Within DFT (PBE), orthorhombic silver gold telluride (AgAuTe) (#63) is found to have a volume of 26.4 Å³ per atom.
wolframite-type ScTaO4 was studied in BLYP, where its calculated smallest direct gap equals 3.864 eV.
Within DFT (PBEsol), rhombohedral HfZrCSe (#160) ((0001)-plane biaxial strain: -2.4%) is found to have a lattice constant a of 3.352 Å, a lattice constant c of 19.03 Å, a density of 9.704 g/cm³, a mean distance to the nearest neighbour of 2.386 Å, a shortest distance from Se to its first shell of neighbours of 2.747 Å and a longest distance from Se to its first shell of neighbours of 2.788 Å.
Within SevenNet-0 (machine-learned potential), BaAl2ZrO6 (I-42m) is found to have a volume of 11.1 Å³ per atom.
orthorhombic GeSiO4 (#65) ((001)-plane biaxial strain: +1%) was studied in rigid-ion Morse (force field), where its volume equals 9.0 Å³ per atom.
Within PBE+D3(BJ), orthorhombic Al2AsSb (#31) (uniaxial strain ε = -4.5% along [010]) is found to have an electron effective mass of 0.33 electron masses.
Within DFT (PBEsol), HfZr2CrF12 (R-3m) (+1.2% biaxial strain in the (0001) plane) is found to have a magnetic moment of 0.19 μB per atom.
When PbSe (Fm-3m) is measured, the volume is 28.45 Å³/atom (120 K, diffraction). cubic lead selenide (PbSe) (#216) was studied in rVV10, where its volume equals 40.8 Å³ per atom.
Within HSE06@PBE, monoclinic Cd2Zn4S3Te3 (#8) ((001)-plane biaxial strain: +3%) is found to have a calculated band gap of 1.35 eV.
monoclinic Ge3Hf3N8 (#6) was studied in PET-OMat-S (machine-learned potential), where its volume equals 14.8 Å³ per atom.
A 2D sheet of SnSSe was studied in HSE06 hybrid DFT, where its calculated smallest direct gap equals 1.382 eV.
Within r2SCAN meta-GGA, tetragonal lanthanum palladium iridium germanide (La2Pd3IrGe4) (#99) (remark: doubtful: it includes the strain energy of another functional's geometry) is found to have a formation energy of -0.90 eV per atom.